First-principles data

| Formula | Symmetry | Case | Functional | Remark | Result | expt. |
|---|---|---|---|---|---|---|
| YbCd7Al4As4S8 | R3m | - | r2SCAN+rVV10 | - | crystal density 4.60 g/cm3; energy above the convex hull of competing phases 46 meV/atom; cohesive energy (E$_{coh}$) 3.48 eV per atom | - |
| La$_2$MgGeO$_6$ | #43 | - | HSE06 | - | calculated min. direct gap 5.31 eV | - |
| caesium metaphosphate | #62 | - | r2SCAN0 | - | E$_{form}$ -2.48 eV per atom | CsPO3 (phase not stated): formation enthalpy = -296.7 kcal/mol (298 K) |
| VFeP | #62 | (013) facet | r2SCAN | - | workfunction 4.28 eV | - |
| Th$_3$SbAs$_3$ | #161 | - | HSE06 | - | calculated electronic band gap 0.38 eV | - |
| RhRu$_2$O$_6$ | #65 | - | r2SCAN | - | maximum local moment m$_{max}$ 0.73 Bohr magnetons; net magnetization 0.03 T; absolute spin polarisation at the Fermi level 7 %; energy advantage of parallel spin alignment over the best alternative arrangement -21 meV per magnetic atom | - |
| Li$_8$Mn$_3$Si$_4$O$_{15}$ | #5 | - | r2SCAN+U | - | modulus of rigidity 49 GPa; Young modulus 126 GPa | - |
| ordered Hg$_{0.5}$Zn$_{0.5}$As$_2$ | #5 | - | r2SCAN+rVV10 | - | atomic volume 23.4 Å³ per atom | - |
| Y2O2(CN2) | Fmmm | - | AFQMC on cohesion (with the RPA's size correction) | - | cohesive energy from auxiliary-field quantum Monte Carlo 6.78 eV per atom; correlation fraction of the cohesive energy (E$_{coh}$^corr/E$_{coh}$) 32 % | - |
| RbAgFeF6 | Cccm | - | r2SCAN+U | - | modulus of rigidity 28 GPa; Young modulus 73 GPa | - |
| ZrOSe | Pnma | - | r2SCAN+rVV10 | - | crystal density 5.65 g/cm3; cohesive energy (E$_{coh}$) 6.49 eV per atom | - |
| NbVS$_3$ | #147 | - | r2SCAN+rVV10 | - | E$_{form}$ -1.30 eV per atom | - |
| Pd$_2$HfTaSe$_6$ | #12 | - | PET-MAD, harmonic, on a structure that the potential relaxed and DFT didn't | - | frequency of the softest zone-centre optic mode with a machine-learning interatomic potential (negative when imaginary) -4 cm-1; ω$_{max}$(Γ) (MLIP, no LO-TO splitting) 263 cm-1; lowest vibrational wavenumber among modes that double the unit cell (machine-learned force field, negative when imaginary) -3 cm-1; phonon ω$_{max}$ (MLIP) 263 cm-1 | - |
| GaVO3 | R-3 | - | r2SCAN+U | - | calculated min. direct gap 1.48 eV | - |
| Co$_3$Ga | #123 | (001) facet | r2SCAN | - | surface energy per unit area 2.08 J/m² | - |
| Zr$_4$PtSi$_4$ | #14 | (100) facet | r2SCAN | - | workfunction 4.44 eV | - |
| BaSe$_2$S | #35 | - | r2SCAN+rVV10 | - | magnetization M 0.00 μB per atom | - |
| BeMnF$_6$ | #9 | reaction: cathode_Li | the RPA on a reaction (on r2SCAN's orbitals, with some energies from r2SCAN) | from its rivals and with the correction of another form of a product | V$_{avg}$ (RPA, vs. Li, lower cutoff 1.5 V) 3.51 V | - |
| Pt$_5$Ge | #12 | - | r2SCAN | - | modulus of rigidity 53 GPa; Young modulus 147 GPa | - |
| La$_2$Co$_2$S$_5$ | #6 | - | r2SCAN+rVV10 | - | E$_{form}$ -1.57 eV per atom | - |
| YTaF8 | P21 | - | r2SCAN+rVV10 | - | E$_{form}$ -3.92 eV per atom | - |
| Li$_4$Hg$_2$O$_3$ | #123 | - | HSE06 | - | calculated min. direct gap 1.68 eV | - |
| Sr$_3$SnOS$_4$ | #194 | - | r2SCAN | - | crystal density 3.93 g/cm3; energy above the convex hull of competing phases 272 meV/atom; cohesive energy (E$_{coh}$) 4.36 eV per atom | - |
| SrInO$_2$(NO$_2$) | #2 | - | r2SCAN | - | calculated electronic band gap 2.31 eV | - |
| Ge$_2$Te$_3$ | #162 | - | r2SCAN+rVV10 | - | atomic volume 33.6 Å³ per atom | - |
| NiTaO$_4$ | #109 | - | HSE06 | - | modulus of elasticity (HSE06) 250 GPa; G$_{HSE06}$ 97 GPa; modulus of volume elasticity 196 GPa | - |
| BaHgSnTe$_4$ | #125 | - | r2SCAN+rVV10 | - | atomic volume 38.0 Å³ per atom | - |
| Y2Pd2O7 | Fd-3m | - | DD-r2SCANH with spin-orbit coupling | - | calculated electronic band gap 2.47 eV | - |
| V$_3$O$_4$ | #15 | - | r2SCAN+U | - | maximum altermagnetic splitting ΔE$_{max}$ 0.33 eV; average altermagnetic (AM) splitting of opposite-spin bands 0.046 eV; energy gain of the most stable altermagnetic configuration over the lowest non-altermagnetic one 2.8 meV per magnetic atom | - |
| Mn$_2$CoB$_4$ | #47 | - | r2SCAN | - | maximum local moment m$_{max}$ 2.73 Bohr magnetons; net magnetization 0.00 T; absolute spin polarisation at the Fermi level 0.00 %; energy advantage of parallel spin alignment over the best alternative arrangement -22 meV per magnetic atom | - |
| Ti2O3 | P21 | - | r2SCAN+U | - | E$_{form}$ -3.06 eV per atom | Ti2O3 (corundum, R-3c): formation enthalpy = -1537 kJ/mol |
| GaAl3O6 | R3 | no spin | r2SCAN | - | calculated min. direct gap 5.85 eV | GaAl3O6 (alloy, R-3c): band gap = 7.88 eV (film, XPS energy-loss onset) |